| Compound | Space group | System | Theory | Remark | Result | experimental value |
|---|---|---|---|---|---|---|
| Ba$_2$In$_2$Sb$_3$ | No. 12 | - | r2SCAN | - | atomic volume 36.4 Å3/atom | - |
| sinoite (Si$_2$ON$_2$) | - | F replacing N (F$_\text{N}$) | the study of a defect (r2SCAN, against HSE06's band edges) | - | ΔH$_f$ of the defect at E$_F$ = E$_{VBM}$ + E$_g$/2 in its most favorable growth limit 3.83 eV | - |
| Al$_4$SnBi$_2$Te | No. 121 | - | the study of doping limits (r2SCAN+rVV10, against HSE06's band edges) | - | n-type Fermi-level limit below E$_C$ 0.372 eV; p-type Fermi-level pinning energy above the valence-band maximum 0.52 eV | - |
| Ag18PdN6Se5O18 | P1 | - | r2SCAN | - | computed band-gap energy 0.28 eV | - |
| hafnon (HfSiO$_4$) | - | - | HSE06 | - | computed band-gap energy 7.27 eV | HfSiO4 (amorphous): band gap = 6.0 eV |
| chalcopyrite ZnGeAs$_2$ | No. 122 | - | HSE06 | - | computed direct band gap 1.12 eV; computed SOC-corrected band gap 1.03 eV | band gap = 1.15 eV, band gap = 1.15 eV |
| GaO | Imm2 | - | r2SCAN | - | atomic volume 15.3 Å3/atom | - |
| Ag$_{16}$Sn$_7$WTe$_8$S$_{16}$ | No. 42 | (101) slab | r2SCAN | may be polar | surface energy per unit area 0.29 J/m² | - |
| Zr3Mn2Ga6 | Pmmn | (011) surface | r2SCAN | - | surface energy per unit area 1.53 J/m² | - |
| ordered ZnTe$_{0.0625}$Se$_{0.9375}$ | No. 8 | - | r2SCANh | - | atomic volume 23.1 Å3/atom | - |
| MnAs$_2$O$_6$ | No. 162 | - | HSE06 | - | computed band-gap energy 3.61 eV | - |
| LaB$_2$O$_4$Cl | No. 2 | - | r2SCAN | - | density 3.98 g/cm3; formation energy ΔE$_{cp}$ relative to the most competing phases -4 meV atom⁻¹; E$_{coh}$ 6.58 eV per atom | - |
| tetragonal rutile SnO$_2$ | - | Sb replacing Sn (Sb$_\text{Sn}$) | the study of a defect (r2SCAN, against HSE06's band edges) | - | ΔH$_f$ of the defect at E$_F$ = E$_{VBM}$ + E$_g$/2 in its most favorable growth limit -1.49 eV | - |
| Ba$_3$Ge$_2$S$_7$ | No. 14 | (001) slab | r2SCAN+rVV10 | - | surface energy per unit area 0.62 J/m² | - |
| Al$_4$SiC$_4$ | No. 186 | - | a search for surface states (r2SCAN) | may differ on a face or cut of like energy; a learned potential puts a cut that couldn't be used 0.64 J/m² lower | semilocal-DFT surface bandgap 0.00 eV | - |
| AgAl7W12O48 | P1 | - | r2SCAN | - | density 5.18 g/cm3; formation energy ΔE$_{cp}$ relative to the most competing phases 41 meV atom⁻¹; E$_{coh}$ 6.27 eV per atom | - |